LDA gives trigonal CrNb<sub>2</sub>Ta<sub>3</sub>C<sub>6</sub> [No. 156] (under uniaxial strain of -1.5% in the [1-100] direction) a density of states within about 0.4 eV of the Fermi level of 0.413 states/eV per atom, a spin polarisation near the Fermi level of 17.01 % and a largest spin moment on one atom of 1.544 μB. PET-OMat-S (machine-learned potential) predicts that tetragonal zirconium(IV) oxide ([001]–[110] shear strain: +2.25%) has an energy relative to the unstrained cell of 0.363 meV/atom and a shear stress of 0.430 GPa. PET-OMat-S+D3(BJ) (machine-learned potential) predicts that triclinic C<sub>10</sub>H<sub>12</sub>N<sub>2</sub>O<sub>8</sub>S<sub>2</sub> [No. 2] (-2% biaxial strain parallel to (001)) has a volume of 10.2 Å³ per atom. Experimentally, unstrained C10H12N2O8S2 (P-1) has a volume of 10.53 Å³/atom (diffraction). BLYP gives hexagonal CdCo [No. 191] (120° magnetic order) a net moment of 0.00 μB per atom. r²SCAN predicts that tetragonal Ir<sub>8</sub>Fe [No. 139] (+3% biaxial (001) strain at constant perpendicular cell length) (remark: doubtful: the average over energy may be far from the value at the Fermi level itself, and can even change the other way) has a density of states within about 0.2 eV of the Fermi level of 0.957 states/eV per atom. PBEsol gives TaV3O8 [R-3] (on the lattice of TaIr3O8) a density of states within about 0.4 eV of the Fermi level of 0.612 states/eV per atom, a spin polarisation near the Fermi level of 99.06 %, a shear modulus (Hill average) of 82.07 GPa, a Young's modulus (Hill average) of 218.2 GPa, an elastic constant C11 of 344.9 GPa and an elastic constant C12 of 145.4 GPa. HSE06 predicts that cubic PdErAs [No. 216] has a largest spin moment on one atom of 2.984 μB. HSE06+D3 predicts that monoclinic TeSO<sub>4</sub> [No. 15] (at p = 2 GPa) has a lattice constant a of 7.504 Å, a lattice constant b of 11.55 Å, a lattice constant c of 5.164 Å, a density of 3.600 g/cm³, a mean distance to the nearest neighbour of 1.664 Å and a shortest distance from S to its first shell of neighbours of 1.431 Å. PBEsol gives Ga3AlBP5 [R3m] (remark: without LO-TO splitting) a top optical phonon of 703 cm⁻¹. r²SCAN predicts that rhombohedral HfTi<sub>2</sub>CrN<sub>4</sub> [No. 160] (at p = 4 GPa) has a net moment of 0.29 μB per atom. PBEsol predicts that orthorhombic MnIr<sub>5</sub>V<sub>2</sub> [No. 38] has an energy of formation of -0.46 eV per atom. optB88-vdW gives CuV2S6 [C2/m] (remark: doubtful: it includes the strain energy of another functional's geometry) an energy of formation of -0.86 eV per atom. PET-OMat-S (machine-learned potential) predicts that orthorhombic Al<sub>4</sub>MoLa [No. 51] has an energy of formation of -0.27 eV per atom. HSE06 gives MnRuCl6 [C2/m] (on the lattice of MnRuBr6) a calculated band gap of 1.61 eV. r²SCAN gives hexagonal Cu<sub>5</sub>Ta [No. 189] a volume of 12.6 Å³ per atom. r²SCAN predicts that RuCu2O2F4 [C2/m] has a calculated band gap of 0.70 eV. r²SCAN predicts that hexagonal Y<sub>5</sub>Ge<sub>3</sub> [No. 193] (at p = 3 GPa) has a volume of 24.2 Å³ per atom. HSE03 predicts that monoclinic Sn<sub>3</sub>Ba<sub>4</sub>Ge<sub>9</sub> [No. 8] has a density of states within about 0.4 eV of the Fermi level of 0.367 states/eV per atom. r²SCAN predicts that orthorhombic MgCd<sub>3</sub>S<sub>2</sub>Te<sub>2</sub> [No. 25] (+1.6% biaxial (100) strain at constant perpendicular cell length) (remark: doubtful) has a hole mass (harmonic mean over directions) of 0.344 m_e. DD-r2SCANH gives Li2RaGeSe4 [I-42m] (-0.8% uniaxial strain along [100]) a calculated smallest direct gap of 2.946 eV. vdW-DF-cx gives monoclinic IrLa<sub>4</sub>O<sub>7</sub> [No. 12] (at p = 2 GPa) a density of states within about 0.4 eV of the Fermi level of 0.249 states/eV per atom. PET-OMat-S (machine-learned potential) predicts that rhombohedral Al<sub>2</sub>In<sub>3</sub>P<sub>5</sub> [No. 160] (-1% biaxial strain parallel to (11-20)) has an energy relative to the unstrained cell of 1.981 meV/atom and a mean in-plane stress, positive in tension of -1.352 GPa. r2SCAN0 gives tetragonal bismuth iron oxide a calculated band gap of 4.33 eV. HISS predicts that trigonal Pt<sub>2</sub>RhIr<sub>3</sub> [No. 156] has a density of states within about 0.2 eV of the Fermi level of 1.009 states/eV per atom. PBEsol predicts that tetragonal AlAuSc<sub>2</sub> [No. 123] has a calculated band gap of 0.00 eV. PET-OMat-S (machine-learned potential) predicts that orthorhombic TiZr<sub>3</sub>Se<sub>8</sub> [No. 65] (under uniaxial strain of +3% in the [010] direction, other dimensions fixed) has an energy relative to the unstrained cell of 9.359 meV/atom and a uniaxial stress, positive in tension of 3.642 GPa. DD-RSH-CAM predicts that orthorhombic PbH<sub>3</sub>BrClF [No. 62] (at p = 2 GPa) has a calculated band gap of 5.17 eV. PBEsol gives monoclinic Pb<sub>6</sub>S<sub>2</sub>SeTe<sub>3</sub> [No. 12] an energy of formation of -0.44 eV per atom. SevenNet-0 (machine-learned potential) gives Mn7Co [I4/mmm] (remark: without LO-TO splitting) a top optical phonon of 287 cm⁻¹. HSE06 gives orthorhombic triiron boride [No. 62] (+2% biaxial (010) strain at constant perpendicular cell length) a net moment of 1.93 μB per atom. r²SCAN gives rhombohedral YNaSSe [No. 160] a calculated smallest direct gap of 3.248 eV. PBEsol gives Pb4Ga4GeS12 [P-421c] (+3.6% biaxial strain in the (001) plane, other dimensions held) (remark: without LO-TO splitting) a top optical phonon of 375 cm⁻¹.